Within PBEsol+SOC, manganese lead oxide (MnPbO₃) [R3̄] is found to have a magnetization M of 0.00 μB/atom.
Within DFT-r2SCAN, calcium iridium oxide (CaIr₂O₆) [P3̄1m] is found to have a magnetization M of 0.44 μB/atom.
cobalt ruthenium silicide (Co₂RuSi₂) [I4/mmm] ((001) in-plane biaxial strain of +2%) was studied in mBEEF, where its magnetization M equals 0.35 μB/atom.
silver erbium sulfide (AgErS₂) [R3̄m] was studied in DFT-r2SCAN, where its magnetization M equals 0.75 μB/atom.
In2MnZnF6 [Fm-3m] was studied in DFT-HSE06, where its magnetization M equals 0.50 μB/atom.
Within DFT-HSE06, FePt₂Ni intermetallic [P4/mmm] (biaxially strained by +1% in the (001) plane, cell otherwise fixed) is found to have a magnetization M of 1.43 μB/atom.
Within r²SCAN+SOC, L21 Co₂FeSi is found to have a magnetization M of 1.49 μB/atom. Experiment gives it a saturation moment per atom of 1.45 μB (polycrystal, 4.2 K, SQUID magnetometry).
NbAgCo₃Ni intermetallic [R3m] ((0001) in-plane biaxial strain of +0.75%) was studied in vdW-DF-cx, where its magnetization M equals 0.45 μB/atom.
YCo2Sn [I4/mmm] (on the lattice of YRh2Sn) was studied in DFT-r2SCAN, where its magnetization M equals 0.66 μB/atom.
Within HISS, WPt2Ni [I4/mmm] (on the lattice of TaPt2Ni) is found to have a magnetization M of 0.10 μB/atom.
Sr₂Pd₂Mn₂Si₃Ge [C2] was studied in HISS, where its magnetization M equals 0.86 μB/atom.
Within MS0, silver manganese gallium telluride (AgMn₂GaTe₄) [I4̄2m] is found to have a magnetization M of 0.00 μB/atom.
Within DFT-PBEsol, ScCoPdIn [F-43m] is found to have a magnetization M of 0.21 μB/atom.
Within PBEsol+U+SOC, gadolinium rubidium thallium sulfide (Gd₃Rb₂TlS₆) [C2/m] is found to have a magnetization M of 1.74 μB/atom.
Within DFT (LDA), Ni₃In intermetallic [P6₃/mmc] (-0.8% uniaxial strain parallel to [11̄00]) is found to have a magnetization M of 0.12 μB/atom.
Within rVV10, TiAg2 [Cmmm] (on the lattice of TiRu2) is found to have a magnetization M of 0.40 μB/atom.
V3Mn6Zn2Cd [Cmmm] was studied in r²SCAN+rVV10 (remark: doubtful), where its magnetization M equals 1.14 μB/atom.
Within DFT-HSE06, Mn₃Pt intermetallic [Pm3̄m] is found to have a magnetization M of 2.91 μB/atom.
Within WC, MnAu2Ga [Fm-3m] is found to have a magnetization M of 1.00 μB/atom.
Sc3CoPt2 [P4/mmm] was studied in HISS, where its magnetization M equals 0.13 μB/atom.
Heusler MnCo₂Ge was studied in rev-vdW-DF2+SOC, where its magnetization M equals 1.25 μB/atom. Experimentally, it has a saturation moment per atom of 1.245 μB (5 K, SQUID magnetometry).
YScCuNi intermetallic [F4̄3m] (in the unit cell of YScIrNi) was studied in DFT-r2SCAN, where its magnetization M equals 0.00 μB/atom.
MnAu₅ intermetallic [Cmmm] was studied in DFT (LDA), where its magnetization M equals 0.71 μB/atom.
Within TASK, Na₂Rh intermetallic [Fm3̄m] (4 GPa) (remark: doubtful: the run may have ended in a false, metastable or unconverged electronic or spin state) is found to have a magnetization M of 0.10 μB/atom.
RbFeO₆Cl [P312] was studied in DFT-HSE06, where its magnetization M equals 0.22 μB/atom.
CoAgGaSe2S [P1] was studied in DFT-HSE06 (remark: not the ground state), where its magnetization M equals 0.50 μB/atom.
VZn₃ intermetallic [P6₃/mmc] was studied in DFT-HSE06, where its magnetization M equals 0.36 μB/atom.
Within DFT-PBEsol, Ni₃As₂O₈ [P1̄] is found to have a magnetization M of 0.31 μB/atom.
Within DFT-r2SCAN, Co2NiAl [P4/mmm] (at 3 GPa) is found to have a magnetization M of 0.78 μB/atom.
Within PBEsol+U, paramontroseite vanadium dioxide [Pnma] ((001) in-plane biaxial strain of +2%) is found to have a magnetization M of 0.33 μB/atom.
Within DFT-HSE06, CoCu₂In intermetallic [P4/mmm] (in the unit cell of PdCu₂In) is found to have a magnetization M of 0.49 μB/atom.
D03 Fe₃Ga was studied in r²SCAN+SOC, where its magnetization M equals 1.93 μB/atom.